DFT results

crystal, symmetry, system, theory, remark, result, experimental value
HgZn₃SeTe₃, "Pmm2, no. 25", -, TASK, -, theoretical bandgap 1.42 eV, -
CsLiH4N2, Pm, -, DFT-PBEsol, -, reciprocal of the direction-averaged inverse hole effective mass 1.198 m_e, -
CsKLi4AsP, Pmm2, -, PET-MAD-S 1.6+D3(BJ) (machine-learned potential), -, K_0 22 GPa, -
Zr₃In, "P6₃/mmc, no. 194", -, DFT-PBEsol, -, lowest zone-center optical phonon frequency (negative if imaginary) 84.42 cm^-1, -
Y2HfZrN2O4, C2, -, DFT-PBEsol, -, reciprocal of the direction-averaged inverse hole effective mass 1.049 m_e; arithmetic mean of the Voigt and Reuss shear moduli 88.54 GPa; Hill Young's modulus E_H 227.8 GPa; Poisson's ratio (Voigt–Reuss–Hill average) 0.286; polycrystalline longitudinal sound velocity 6.545 km/s, -
kesterite Li₂CuPS₄, -, -, DFT-r2SCAN, -, reciprocal of the direction-averaged inverse hole effective mass 1.384 m_e; frequency of the highest optical mode at Γ in the computed cell 510.6 cm^-1, -
Ti₆Ga₂C, "P4/mmm, no. 123", -, DFT-r2SCAN, -, cell parameter a 4.128 Å; cell parameter along the c axis 7.973 Å; ρ 5.360 g/cm^3; average nearest-neighbor distance 2.412 Å, -
Mg₂ZrO₄, "Pbam, no. 55", -, DFT (LDA), -, average electron effective mass 1.13 m_e, -
BeZnS2, P-4m2, at 1.5 GPa, SCAN, -, volume 16.5 Å3/atom, -
CdLa₂VO₆, "R3̄, no. 148", -, DFT-PBEsol, without LO-TO splitting, highest optical phonon frequency at Γ 673 cm^-1, -
La₄SnS₃, "I4/mmm, no. 139", -, DFT-HSE06, -, "C33 180.0 GPa; C44 26.00 GPa; frequency of the highest optical mode at Γ in the computed cell 255.9 cm^-1; Poisson's ratio (Voigt–Reuss–Hill average) 0.258; polycrystalline longitudinal sound velocity 4.664 km/s; speed of sound (shear waves, polycrystal) 2.665 km/s", -
Cd₆Se₃TeS₂, "P31m, no. 157", -, DFT-r2SCAN, -, ΔH_f -0.74 eV/atom, -
Hf₃Te₂, "I4/mmm, no. 139", "(001)-plane biaxial strain: +1.5%, cell clamped out of plane", rVV10, without LO-TO splitting, highest optical phonon frequency at Γ 165 cm^-1, -
TiMo₂NbC₂, "Pm, no. 6", -, DFT-r2SCAN, -, density of states within about 0.2 eV of the Fermi energy 0.407 states/eV per atom; intraband plasma frequency ω_p (isotropic average) 3.644 eV; direction-averaged ρλ 16.40 10⁻¹⁶ Ω m², -
Sc₂GaAl, "Pmma, no. 51", -, SevenNet-0 (machine-learned potential), doubtful: it relaxed to a cell whose proportions differ from the given one's by over 8%, ΔH_f -0.57 eV/atom, -
Na₂CdSe₂, "P3m1, no. 156", -, DFT-PBEsol, -, Θ_D (elastic) 208.8 K, -
GaAl₄As₄Sb, "Imm2, no. 44", -, DFT (LDA), doubtful: it includes the strain energy of another functional's geometry, ΔH_f -0.38 eV/atom, -
ScZnRhO4, Imma, "+1.5% biaxial strain in the (100) plane, other dimensions held", DFT-r2SCAN, without LO-TO splitting, highest optical phonon frequency at Γ 624 cm^-1, -
PbCd₅Te₆, "R3, no. 146", -, DFT (LDA), without LO-TO splitting, highest optical phonon frequency at Γ 161 cm^-1, -
MoGe2C3, P3m1, -, DFT-PBEsol, -, ΔH_f 0.53 eV/atom, -
Sr3ZnN2O, P4/mmm, -, DFT-r2SCAN, -, ΔH_f -1.39 eV/atom, -
RbVN2, Fd-3m, -, DFT-HSE06, -, ΔH_f -0.80 eV/atom, -
cinnabar-type CdTe, "P3₁21, no. 152", -, SOGGA, -, theoretical bandgap 0.16 eV, "CdTe (zinc blende, F-43m): band gap = 1.5 eV"
Ti₃TaGe₂, "P3̄m1, no. 164", -, DFT-HSE06, -, density of states within about 0.2 eV of the Fermi energy 0.440 states/eV per atom; arithmetic mean of the Voigt and Reuss shear moduli 77.46 GPa; Hill Young's modulus E_H 200.0 GPa; C11 270.9 GPa; C12 117.0 GPa; C13 96.78 GPa, -
CsC₂O₂, "C2/m, no. 12", "ε_[010] = +1.2%, uniaxial", MS1, doubtful: it relaxed to a cell whose proportions differ from the given one's by over 8%, total energy per atom referenced to zero strain 0.086 meV per atom; uniaxial stress (tension positive) 0.267 GPa, -
Ir₂P₂TeS, "P2₁, no. 4", -, r2SCAN+D3(BJ)-ATM, -, reciprocal of the direction-averaged inverse hole effective mass 0.505 m_e; frequency of the highest optical mode at Γ in the computed cell 431.4 cm^-1; ΔH_mix relative to IrPTe (P213) and IrPS (P213) 92.35 meV per atom, -
zinc-blende GaN, "F4̄3m, no. 216", +2.4% isotropic strain within the (110) plane, PBEsol+D3(BJ), without LO-TO splitting, highest optical phonon frequency at Γ 531 cm^-1, unstrained GaN (F-43m): highest zone-centre phonon = 552 cm⁻¹
MnRu, "Pmma, no. 51", -, DFT (LDA), -, density of states within about 0.4 eV of the Fermi energy 1.096 states/eV per atom, -
Zn₃S₂Te, "P3m1, no. 156", -1% isotropic strain within the (0001) plane, DFT-r2SCAN, -, volume 22.1 Å3/atom, -
La₂RuCuZn₄, "Amm2, no. 38", -, DFT-r2SCAN, -, ΔH_f -0.33 eV/atom, -
Pt₉Al₂Ga, "P3̄m1, no. 164", -, HISS, -, density of states within about 0.4 eV of the Fermi energy 0.440 states/eV per atom, -
B2 ZnMn, "Pm3̄m, no. 221", -, RPA@PBEsol, doubtful: it includes the strain energy of another functional's geometry, ΔH_f -0.03 eV/atom, -